DFT results

crystal  symmetry  case  theory  remark  calculated minimum direct band gap [eV]  measured
GaAl2As2Sb  I-4m2  +1.5% strain applied along the [100] axis  GW (G₀W₀@PBEsol)  -  1.648  -
GaSiO3  P-31m  sheared by +1.5% between the [0001] and [11-20] axes  DSH  -  6.993  -
ordered Mg0.4Zn0.6Se  R3m  -  GGA-PBEsol  -  1.497  -
orthorhombic tridymite (SiO2)  C2221  (001)-plane biaxial strain: -1%  PBEsol+D3(BJ)  -  5.692  unstrained SiO2 (P42/mnm): optical gap 8.75 eV (single crystal, 290 K, optical absorption threshold)
Föppl-structure LiO  -  under uniaxial strain of -1.5% in the [11-20] direction, other dimensions fixed  WC  -  2.041  unstrained LiO (P63/mmc): optical gap 3.0 eV (powder, 295 K, UV/Vis diffuse reflectance)
LaNiSb  F-43m  -  HSE  -  1.462  -
K5AuI4  C2/m  -  DD-PBE0  -  5.168  -
ordered GaP0.6As0.4  Cm  external pressure of 2 GPa  DD-r2SCANH+SOC  -  2.397  GaP0.6As0.4 (alloy, F-43m): smallest direct gap 2.16 eV (polycrystal, 1e+17 carriers per cm³, 300 K, electroreflectance)
BaPb3S4  Cmmm  under uniaxial strain of +1.6% in the [010] direction, other dimensions fixed  HSE  -  1.431  -
CaInAlGe2  P3m1  -  MGGAC  doubtful: the gap is so narrow that the bands may be crossed or inverted  0.183  -
weberite-type La3TaO7  -  under uniaxial strain of -3% in the [010] direction, other dimensions fixed  BLYP  -  3.549  unstrained La3TaO7 (orthorhombic weberite, Cmcm): band gap 4.6 eV
delafossite CuGaO2  R-3m  under uniaxial strain of +1.6% in the [0001] direction, other dimensions fixed  mBJ  -  2.437  unstrained CuGaO2 (Pna21): band gap 1.47 eV (powder, diffuse reflectance absorption edge)
Sc2InYN4  R-3m  -  MS1  -  1.998  -
AlSbO4  P21/c  -  HSE  -  3.807  -
B8 MgTe  -  (0001)-plane biaxial strain: +1%  r2SCAN+D3(BJ)-ATM  -  2.581  unstrained MgTe (zincblende, F-43m): band gap 3.4 eV (direct, low temperature)
Na3In2GaO6  P-31m  -1% strain applied along the [0001] axis  DD-PBE0  -  4.999  -
SrC2  C2/m  on the lattice of CaC2  DFT-LDA  -  1.892  -
InAlB2P4  Pmm2  at 10 GPa  GW (G₀W₀@HSE06)  -  1.161  -
ScTaO4  C2/c  -  TM  -  3.962  -
M-YTaO4  C2/c  +2% strain applied along the [100] axis  GGA-PBEsol  -  4.219  unstrained YTaO4 (C2/c): band gap 5.0 eV (transmittance)
Cu2ZnSiS4  Pmn21  +1.5% uniaxial strain along [001]  r2SCAN+D3(BJ)-ATM  -  1.754  unstrained Cu2ZnSiS4 (wurtz-stannite, Pmn21): smallest direct gap 3.32 eV (300 K)
KSr2O6I  R-3  -  MN15  -  6.886  -
AgCd2AlTe4  I-42m  external pressure of 4.5 GPa  TASK  -  2.453  -
KAgC2  P4/mmm  -2.25% biaxial strain in the (110) plane, other dimensions held  r2SCAN+D3(BJ)-ATM  -  2.629  -